DFT results

compound  space group  case  method  remark  result  experiment
K2B2ZrO6  R-3m  -  MACE-MPA-0 (machine-learned potential)  -  formation energy -2.75 eV per atom  -
Hf1 O4 Zr1  P21  (100) face, 10.1 Å film  SevenNet-0+D3(BJ) (machine-learned potential)  -  specific surface energy 1.78 J/m2  -
Cd4 S1 Se1 Te2  Pmm2  -  DFT (PBE)  -  hole effective mass (harmonic mean over directions) 0.139 m0; G_Hill 14.36 GPa; VRH-averaged elastic modulus E 38.60 GPa; isotropic Poisson ratio (VRH) 0.344; longitudinal wave speed c_L in a polycrystal 3.376 km/s; S-wave velocity of the polycrystalline material 1.644 km/s  -
C5 Nb2 Ta3  I4/mmm  -  MACE-MPA-0 (machine-learned potential)  -  single-crystal elastic constant C44 168.5 GPa; isotropic Poisson ratio (VRH) 0.267  -
Hg4Te3S  P-43m  -  Stillinger-Weber (force field)  -  G_Hill 15.90 GPa; VRH-averaged elastic modulus E 42.90 GPa; maximum zone-centre phonon frequency ω_max of the modelled cell 321.1 cm⁻¹; enthalpy of mixing ΔH_mix from the F-43m end members HgTe and HgS 15.33 meV atom⁻¹; isotropic Poisson ratio (VRH) 0.349; longitudinal wave speed c_L in a polycrystal 2.915 km/s  -
S7 Se1 W4  P3m1  Cl_S (site 1 of 7), 1 in 28  DFT (PBE)  -  theoretical max. energy gap near E_F 0.252 eV; theoretical ε(lowest unoccupied) − ε(highest occupied) 0.000 eV  -
C1 Ge1 Si1 Sn1  P3m1  (11-20) face, 5.6 Å film  PET-OMAD-S (machine-learned potential)  -  specific surface energy 1.07 J/m2  -
Bi1 Cu1 O1 Te1  P4/nmm  Zn_Cu, 1 in 8  DFT (PBEsol)  -  density of states N(E) averaged over approximately E_F ± 0.4 eV 0.134 states/eV per atom  -
Ir2 Ni1 Si6  Immm  -  DFT (PBEsol)  -  density of states N(E) averaged over approximately E_F ± 0.4 eV 0.250 states/eV per atom  -
Mg1 Se2 Zn1  P3m1  (11-20) face, 6.2 Å film  revPBE+D3  -  electron affinity (EA) 3.39 eV  -
zinc-blende GaAs  F-43m  (110) surface, 12.2 Å film  DFT (PBE)  -  electron affinity (EA) 4.06 eV  electron affinity = 4.07 eV (single crystal, (110) face, photoelectric threshold minus gap)
Co2 Pd1  P-3m1  -  DFT-LDA  -  density of states N(E) averaged over approximately E_F ± 0.2 eV 0.918 states/eV per atom; Fermi-surface average of v_F 3.566 10⁵ m/s; spin polarization near E_F -61.89 %; largest local spin magnetic moment μ_spin 1.744 Bohr magnetons  -
Co1 Fe1 Si1  P-3m1  Ga_Fe (site 2 of 2), under -1.2% of biaxial strain in the (0001) plane (on the ordered crystal's own axes), 8.33% Ga  DFT (PBE)  doubtful: the cell's symmetry or starting geometry may have kept it from a lower structure  density of states N(E) averaged over approximately E_F ± 0.4 eV 0.923 states/eV per atom; spin polarization near E_F -27.49 %; net spin magnetic moment per cell 21.62 Bohr magnetons; largest local spin magnetic moment μ_spin 2.369 Bohr magnetons  -
Si2 W1  -  (001)-oriented film, about 8 Å thick, with As for the outermost Si  r2SCAN meta-GGA  -  density of states N(E) averaged over approximately E_F ± 0.2 eV 0.709 states/eV per atom  -
CrAu4  I4/m  (110) surface, 13.8 Å film  RPBE  -  specific surface energy 1.09 J/m2  -
Cd1 Cl2  R-3m  free-standing 2D crystal, 5 layers  PBE+D3(BJ)  -  E_vac − E_VBM 7.92 eV  -
La1 Rh1 Si3  I4mm  -  DFT (PBEsol)  -  a-axis lattice constant 4.239 Å; length of lattice vector c 9.795 Å; calculated density 6.152 g cm⁻³; average nearest-neighbor distance ⟨d_NN⟩ 2.519 Å; minimum interatomic distance 2.369 Å  a = 4.269, c = 9.836 Å (BaNiSn3-type tetragonal, 300 K, powder X-ray diffraction)
Ir1 O5 W1  Amm2  neutral V_O (next to 2 W), 28-atom cell, from the pure elements  r2SCAN+rVV10  doubtful: it includes the strain energy of another functional's geometry  ΔE_f 5.14 eV  -
M'-YTaO4  -  -  DFT (PBE)  doubtful: it includes the strain energy of another functional's geometry  formation energy -3.32 eV per atom  formation enthalpy = -3.571 eV/atom (M' monoclinic, powder, 298 K, oxide melt solution calorimetry with literature oxide enthalpies)
B1 PbTe  -  -  HSE06 hybrid DFT  -  theoretical direct gap E_g,dir 1.203 eV  smallest direct gap = 0.32 eV (rocksalt, 300 K)
Cd1 Se4 Y2  I41/amd  As_Se, 1 in 16  DFT (PBEsol)  -  a-axis lattice constant 8.186 Å; length of lattice vector c 11.70 Å; ⟨d⟩ from the doped site to its 4 NNs 2.780 Å; change in average atomic volume -0.051 %  -
Ge2 O8 Si1 Sn1  P2  -  DFT (PBEsol)  -  formation energy -1.98 eV per atom  -
Mo1 S4 Zr1  P-6m2  As_S (next to 3 Zr), 1 in 16  vdW-DF-C09  -  density of states N(E) averaged over approximately E_F ± 0.4 eV 0.309 states/eV per atom  -
Nb1 O2 S2 Ta1  Cm  free-standing 2D crystal, 2 layers  PBE+D3(BJ)  -  average nearest-neighbor distance ⟨d_NN⟩ 2.186 Å; distance between the outermost atomic planes 9.133 Å; average spacing between adjacent layers 5.724 Å  -